Formula, Symmetry, Case, Functional, Average volume per atom [Å³ per atom], experiment
AlY3As4, "R3m, No. 160", -, PBEsol, 30.1, -
PdLaSb, "F-43m, No. 216", -, r2SCAN, 26.5, -
SnMg4Se2Te3, "R3m, No. 160", -2% isotropic strain within the (0001) plane, r2SCAN, 24.6, -
Ag6AsPS8, "Pm, No. 6", -, r2SCAN, 22.0, -
beta1-NdMg3, -, -, r2SCAN, 26.3, volume 25.23 Å³/atom (diffraction)
SnAu4Sb, "P4/mmm, No. 123", -, r2SCAN+SOC, 20.2, -
LaAgPdAu, Pmmm, -, TPSS, 20.9, -
Cd4SSeTe2, "R3m, No. 160", under an applied pressure of 3 GPa, SevenNet-l3i5 (machine-learned potential), 24.2, -
Sr3Sc2O5S, P4/mmm, +2.25% biaxial strain in the (001) plane, r2SCAN, 16.7, -
CsTlTiF6, P312, -, PET-MAD-S 1.6 (machine-learned potential), 22.2, -
TaW3, P2/m, -, r2SCAN, 16.3, -
TiCaN2, "Pmmn, No. 59", -, LDA, 12.7, "volume 13.41 Å³/atom (293 K, diffraction)"
In2MgSe4, "P-42m, No. 111", -, PBEsol, 27.8, -
BaAuNaTeSe, "P2, No. 3", -, optPBE-vdW, 33.5, -
ZrSnTe4, P3m1, -, r2SCAN+D3(BJ), 32.3, -
LaSb2O4Br, "P4/mmm, No. 123", -, vdW-DF-cx, 17.2, -